Calculated properties

crystal & symmetry & case & experiment & theory & remark & net magnetization [μ_B/atom] \\
\hline
Mn$_{2}$FeAl$_{3}$ & P4/mmm, #123 & sheared by +2.25% between the [001] and [110] axes & - & DFT (PBEsol) & - & 0.7 \\
AgCoP & F$\bar{4}$3m, #216 & lattice parameters set to RhCoP values & - & DFT (PBEsol) & - & 0.0 \\
B2 NiMn & Pm$\bar{3}$m, #221 & - & - & LAK & - & 2.5 \\
Co3N & P6322 & -0.75% biaxial strain in the (11-20) plane & - & AM05 & - & 0.6 \\
Ba2RuInO6 & Fm-3m & +1.5% biaxial strain in the (111) plane, other dimensions held & - & B1WC & not the ground state & 0.3 \\
VMnIrNi & Pmmm, #47 & under uniaxial strain of -1% in the [100] direction & - & WC & doubtful & 0.4 \\
Ti$_{2}$CoGa$_{3}$ & P4/mmm, #123 & - & - & SOGGA & - & 0.1 \\
HfMnIrRh & F-43m & - & - & hybrid DFT (HSE06) & - & 1.3 \\
tetragonal perovskite SRO & I4/mcm, #140 & (110)-plane biaxial strain: +1%, cell clamped out of plane & unstrained SrRuO3 (orthorhombic distorted perovskite (GdFeO3 type), Pnma): saturation moment per atom = 0.28 μB (high-field magnetization) & DFT (r2SCAN) & - & 0.4 \\
Co$_{2}$FeSi & Fm$\bar{3}$m, #225 & (001) in-plane biaxial strain of +0.75% & unstrained Co2FeSi (Fm-3m): saturation moment per atom = 1.45 μB (polycrystal, 4.2 K, SQUID magnetometry) & hybrid DFT (HSE06) & - & 1.5 \\
HfVP & P$\bar{6}$2m, #189 & - & - & DFT (r2SCAN) & - & 0.4 \\
Mn$_{2}$OsAl$_{3}$ & P4/mmm, #123 & - & - & PBEsol+SOC & - & 0.7 \\
TlCoF$_{6}$ & R$\bar{3}$, #148 & - & - & AM05 & - & 0.5 \\
MnPtNi$_{4}$ & Cmmm, #65 & under uniaxial strain of -1.5% in the [100] direction & - & HSE12s & - & 1.4 \\
LiFeBr4 & I-4 & on the lattice of LiFeCl4 & - & hybrid DFT (HSE06) & doubtful: it relaxed to a cell whose proportions differ from the given one's by over 8% & 0.8 \\
Mn$_{3}$Co$_{4}$Zn & R$\bar{3}$m, #166 & - & - & DFT (r2SCAN) & - & 1.9 \\
ZnCu$_{3}$O$_{4}$ & Pmm2, #25 & - & - & rVV10 & - & 0.0 \\
Fe$_{3}$Zn & P4/mmm, #123 & - & - & DFT (r2SCAN) & - & 2.0 \\
FePO & P2$_{1}$/c, #14 & - & - & AM05+SOC & - & 0.3 \\
LaCo$_{2}$Ga$_{2}$B & P4/mmm, #123 & sheared by +3.38% between the [100] and [001] axes & - & SCAN+rVV10 & - & 0.3 \\
Co$_{7}$Al & Fm$\bar{3}$m, #225 & under uniaxial strain of -1.5% in the [001] direction & - & DFT (r2SCAN) & - & 1.5 \\
ZrCo$_{4}$Sn & F$\bar{4}$3m, #216 & - & - & LDA (VWN) & - & 0.5 \\
Y2Fe4SiGe3 & Amm2 & - & - & GAM & doubtful: it relaxed to a cell whose proportions differ from the given one's by over 8% & 1.0 \\
CoFeB$_{2}$ & Amm2, #38 & - & - & rMS-RPBEl & doubtful & 0.1 \\
austenitic MnNi$_{2}$Ga & - & - & saturation moment per atom = 1.05 μB & hybrid DFT (HSE06) & - & 1.5 \\
Fe3Si & Fm-3m & -0.8% uniaxial strain along [001] & unstrained Fe3Si (D0_3, Fm-3m): saturation moment per atom = 1.27 μB (6.5 K, bulk, prepared at 800 C) & hybrid DFT (HSE06) & - & 2.1 \\
gadolinium hexaboride & Pm$\bar{3}$m, #221 & - & - & DFT (PBEsol) & - & 1.0 \\
MgCoGa & I4mm, #107 & lattice parameters set to MgRuGa values & - & DFT (LDA) & - & 0.2 \\
Sc$_{2}$Co$_{2}$MnFeGe$_{4}$ & C222, #21 & - & - & rMS-RPBEl & not the ground state & 0.8 \\
HfPtNi$_{2}$ & P4/mmm, #123 & lattice parameters set to HfPtPd$_{2}$ values & - & DFT (PBEsol) & - & 0.0 \\
Mn$_{4}$Pd$_{4}$Ge & I4/mmm, #139 & - & - & WC & not the ground state & 1.8 \\
CoRu$_{3}$Ni$_{4}$ & P4/mmm, #123 & lattice parameters set to CoPt$_{3}$Ni$_{4}$ values & - & WC & - & 0.3 \\